Pd2Li13 (space group No. 2) was studied in PET-OMat-S (machine-learned potential), where its min. optical phonon freq. at Γ (imag. as negative) equals 51.11 1/cm.
Within rev-vdW-DF2, Pd2GeS6 (space group No. 12) is found to have a mean atomic volume of 19.3 Å³/atom.
Nb4V2Mo3 (space group P-3m1) (+1% biaxial strain in the (0001) plane) was studied in r²SCAN, where its lattice constant a equals 4.573 Å, its c-axis length equals 8.080 Å, its density ρ equals 8.641 g/cm³, its mean distance to the closest neighbouring atom equals 2.649 Å, its shortest center-to-vertex distance in the Nb coordination polyhedron equals 2.660 Å and its maximum first-shell Nb–neighbour separation r_max equals 2.815 Å.
Within r²SCAN, In3Y4BN8 (space group P3m1) (at 2.5 GPa) is found to have a hole conductivity effective mass (directional harmonic mean) of 4.292 m₀.
CaCu2Al (space group R-3m) was studied in vdW-DF3-opt2 (remark: without LO-TO splitting), where its top zone-centre optical mode equals 334 1/cm.
Within HSE06, InGeP (space group No. 186) (-3% isotropic strain within the (11-20) plane) is found to have a calculated energy gap of 0.00 eV.
TiRhCoTl (space group No. 119) (cell parameters taken from TiRhCoCd) was studied in r²SCAN, where its mean distance to the closest neighbouring atom equals 2.654 Å and its ⟨d⟩ from the Tl site to its 8 NNs equals 2.654 Å.
CoCd (space group No. 191) (uud state) was studied in BLYP (remark: doubtful), where its density of states within about 0.2 eV of the Fermi energy equals 1.554 states/eV per atom and its spin polarization ratio near the Fermi energy equals -8.97 %.
CuScSe2 (space group No. 156) was studied in PBEsol, where its elastic Debye temperature θ_D equals 290.3 K.
Within PBEsol, SrNi2Ga2 (space group No. 129) is found to have a density of states within about 0.2 eV of the Fermi energy of 0.707 states/eV per atom, a G_H of 25.56 GPa, a polycrystalline Young's modulus (Hill) of 69.91 GPa, a structural energy difference relative to the I4/mmm form of -1.16 meV per atom, a polycrystalline Poisson's ratio ν (Hill average) of 0.368 and a polycrystalline P-wave velocity of 4.289 km s⁻¹.
Rh2CoNiAl4 (space group No. 166) was studied in r²SCAN, where its density of states within about 0.2 eV of the Fermi energy equals 0.656 states/eV per atom.
Within r²SCAN, Ga2Al2NAs3 (space group No. 115) (+1.5% isotropic strain within the (001) plane) is found to have a strain perpendicular to the (001) plane of -1.449 %.
Within SG4, Na6AsPS8 (space group No. 6) (-1% [001] uniaxial strain) is found to have a mean atomic volume of 26.4 Å³/atom.
MgCu8 (space group No. 139) was studied in r²SCAN, where its density of states within about 0.2 eV of the Fermi energy equals 0.289 states/eV per atom.
Within r²SCAN, Ag3AlGa2S6 (space group No. 159) is found to have a mean atomic volume of 18.7 Å³/atom.
Cu2Ge (space group No. 225) was studied in LDA, where its density of states within about 0.2 eV of the Fermi energy equals 0.365 states/eV per atom and its Fermi-surface average of v_F equals 10.74 10⁵ m/s.
Within vdW-DF, Co2HfSi2 (space group I4/mmm) (+3% uniaxial strain along [110], other dimensions held) is found to have a density of states within about 0.2 eV of the Fermi energy of 0.596 states/eV per atom.
manganese aluminum germanide (space group No. 107) was studied in rSCAN, where its mean atomic volume equals 12.7 Å³/atom. When MnAlGe (P4/nmm) is measured, the volume is 15.15 Å³/atom (diffraction).
Li3O2 (space group R-3m) was studied in r²SCAN, where its mean atomic volume equals 13.1 Å³/atom.
Within PBEsol, Co9B2Ge4 (space group I-42m) (+1.5% uniaxial strain along [001]) is found to have a total magnetic moment per atom of 0.30 μB per atom.
Within N12, ReAu3Cu (space group No. 15) is found to have a total magnetic moment per atom of 0.20 μB per atom.
FePt3Co8 (space group No. 10) was studied in PET-OMat-S (machine-learned potential), where its formation energy per atom equals -0.07 eV atom⁻¹.
Within SevenNet-l3i5+D3(BJ) (machine-learned potential), ScLuO3 (space group No. 167) is found to have a mean atomic volume of 13.1 Å³/atom.
Within r²SCAN, Co3Sb (space group No. 221) is found to have a density ρ of 10.18 g/cm³, a mean distance to the closest neighbouring atom of 2.582 Å, a lattice constant a of 3.651 Å and a ⟨d⟩ from the Co site to its 12 NNs of 2.582 Å.